Calculated properties

formula	space group	case	functional	remark	volume [A^3/atom]	expt.
orthorhombic CsNO3 (cesium nitrate)	Pmmn	+2% (100) biaxial strain	PET-MAD-S 1.6 (machine-learned potential)	-	18.1	unstrained CsNO3 (P31): volume 17.70 Å³/atom (diffraction)
InAlGaP3	Cc	-	PET-OMAD-S (machine-learned potential)	-	21.8	-
AuI	C2/m	-	rVV10	-	35.8	AuI (P42/ncm): volume 32.48 Å³/atom (diffraction)
BaNiSn3	I4mm	-	r²SCAN	-	25.6	-
hexagonal HfTiOS	P6_3mc	-	mBEEF	-	13.0	-
tetragonal BaZnGa3	I-4m2	-	AM05	-	21.4	-
CaBiAsO6	P312	-	MACE-MPA-0 (machine-learned potential)	-	13.6	-
hexagonal BaCuBi	P-6m2	-	PET-OMAD-S (machine-learned potential)	-	29.9	BaCuBi (P63/mmc): volume 30.43 Å³/atom (diffraction)
orthorhombic MgNi5	Cmmm	-	HSE06	doubtful	11.9	-
monoclinic RbNa2Sc3Se6	Cm	-	HSE12	-	25.1	-
tetragonal Sr4Sb2O	I4mm	-	SevenNet-l3i5 (machine-learned potential)	-	31.2	-
SrBa2Br5Cl	Cm	-	r2SCAN+rVV10	-	35.2	-
orthorhombic SrMgSn	Pnma	-	r²SCAN	-	29.5	volume 29.35 Å³/atom (diffraction)
monoclinic ZrTiVS6	Cm	-	r2SCAN+D3(BJ)	-	19.9	-
monoclinic CoWMo6	C2/m	-	EAM (force field)	not the ground state	15.4	-
Heusler YCu2In	Fm-3m	-	HSE12s	-	18.4	volume 17.98 Å³/atom (diffraction)
CdI2-type silicon disulfide	-	-	r2SCAN+rVV10	-	18.3	SiS2 (I-42d): volume 21.34 Å³/atom (diffraction)
rhombohedral In3Te4	R-3m	+1.5% uniaxial strain parallel to [1-100]	LDA	-	29.6	-
rhombohedral SrBi2HfO6	R3	at a pressure of 3 GPa	SevenNet-l3i5 (machine-learned potential)	-	15.6	-
AlInO2	I4mm	+2% uniaxial strain along [110]	r²SCAN	-	15.2	-
monoclinic K2ThSnSe4	P2/m	-	rev-vdW-DF2	-	30.9	-
tetragonal Ag2CuIn	P4/mmm	-	LDA	-	15.8	-
Al5PAsSb3	R3m	-	r²SCAN	-	26.2	-
cubic KNaCdSn	F-43m	-	PET-OMat-S (machine-learned potential)	-	28.4	-